B1 magnesia, +0.75% uniaxial strain along [110] | GW (G0W0 from PBE) | computed direct band gap: 6.801 eV [measured: unstrained MgO (rock salt, Fm-3m): band gap = 7.7 eV]
ordered Sc0.75In0.25N [Cmmm, orthorhombic], -2% uniaxial strain along [001] | GW (G0W0 from PBE) | computed direct band gap: 1.705 eV
rhombohedral barium titanium oxide [R3m, rhombohedral], +2.4% biaxial strain in the (0001) plane | r2SCANh | computed direct band gap: 4.368 eV [measured: unstrained BaTiO3 (P4mm): smallest direct gap = 3.05 eV (298 K, optical absorption)]
ordered Hf0.75Zr0.25O2 [P-42m, tetragonal] | HSE06@PBE | computed direct band gap: 6.496 eV
magnesium scandium sulfide (MgSc2S4) [Fd-3m, cubic] | DFT (PBEsol) | computed direct band gap: 1.464 eV [measured: band gap = 3.0 eV (powder, 300 K, optical)]
MgGeZnO3 [P3m1, trigonal] | HSE03 | computed direct band gap: 1.496 eV
Mg4GeSiO8 [P3m1, trigonal], +3% biaxial strain in the (0001) plane, other dimensions held | DFT (PBEsol) | computed direct band gap: 3.492 eV
HfSSe [P3m1, trigonal], +3% shear strain between [1-100] and [11-20] | GW (G0W0 from PBE) | computed direct band gap: 2.212 eV
zinc(II) oxide (ZnO) [P4_2/mnm, tetragonal] | hybrid DFT (HSE06) | computed direct band gap: 2.531 eV [measured: ZnO (hexagonal, P63mc): band gap = 3.3 eV]
SrSi6N8 [Imm2] | DFT (PBE) | computed direct band gap: 3.606 eV
Na2TaAsO6 [R-3] | HSE06@PBE | computed direct band gap: 4.199 eV
ZnSiN2 [R3m], +0.5% biaxial strain in the (0001) plane | PBE0@PBE | computed direct band gap: 2.702 eV
ordered In0.25Ga0.75Sb [R3m, rhombohedral], at 8 GPa | hybrid DFT (HSE06) | computed direct band gap: 0.810 eV [measured: In0.25Ga0.75Sb (alloy, F-43m) at ambient pressure: band gap = 0.5 eV (polycrystal, 300 K, electrical and optical)]
indium(II) telluride (InTe) [C2/m, monoclinic], +1.5% biaxial strain in the (001) plane, other dimensions held | PBE+D3(BJ) (remark: doubtful: the gap is so narrow that the bands may be crossed or inverted) | computed direct band gap: 0.202 eV [measured: unstrained InTe (I4/mcm): band gap = 0.22 eV (polycrystal, optical absorption)]
SnSSe [Cm, monoclinic], +2% uniaxial strain along [010] | HSE06@PBE | computed direct band gap: 1.340 eV
bismuthyl chloride (BiOCl) [P4/nmm, tetragonal], on the lattice of YOCl | HSE06@PBE | computed direct band gap: 3.691 eV [measured: unstrained BiOCl (P4/nmm): smallest direct gap = 3.5 eV (298 K, optical absorption)]
Al4In4As7Sb [Pm, monoclinic], +0.5% biaxial strain in the (001) plane | HSE06@PBE | computed direct band gap: 0.894 eV
ordered Cd0.25Zn0.75Se [Pm, monoclinic] | HSE06@PBE | computed direct band gap: 2.005 eV [measured: Cd0.25Zn0.75Se (alloy, F-43m): band gap = 2.46 eV (film, 15 K, photoluminescence)]
GaAl2P3 [P3m1, trigonal] | DFT (PBE) | computed direct band gap: 1.991 eV
GeWO5 [I4mm, tetragonal] | DFT (PBEsol) | computed direct band gap: 2.224 eV
Al2PAs [R3m], +2% biaxial strain in the (0001) plane | HSE06@PBE | computed direct band gap: 2.626 eV
GeZrO4 [P-4m2, tetragonal] | HSE06@PBE | computed direct band gap: 2.335 eV
paraelectric LN, -4.5% biaxial strain in the (0001) plane | HSE06@PBE | computed direct band gap: 4.686 eV [measured: unstrained LiNbO3 (R3c): smallest direct gap = 4.12 eV (optical absorption)]
ScTaO4 [P-4m2] | mBJ | computed direct band gap: 4.365 eV
ordered Mg0.5Zn0.5Cl2 [P2/m, monoclinic], on the lattice of CdZnCl4 | HSE06@PBE | computed direct band gap: 5.344 eV
tetragonal lead titanium oxide | DFT (LDA) | computed direct band gap: 2.207 eV
Hf3Si3N8 [R3, rhombohedral], +2.25% uniaxial strain along [0001] | HSE06@PBE | computed direct band gap: 4.009 eV
zinc-blende GaP [F-43m] | DFT (LDA) | computed direct band gap: 1.752 eV [measured: smallest direct gap = 2.9 eV (300 K)]
InGaAl2N4 [Pm] | HSE06@PBE | computed direct band gap: 2.865 eV
Cd6SeSTe4 [P3, trigonal], +2.4% uniaxial strain along [1-100] | PBE0@PBE | computed direct band gap: 1.747 eV
Sc3GaAl2N6 [Amm2], -2.4% biaxial strain in the (100) plane | DFT (LDA) | computed direct band gap: 1.996 eV
Bi4O4TeSe [Cmmm], +2% uniaxial strain along [010] | DFT (PBE) | computed direct band gap: 0.831 eV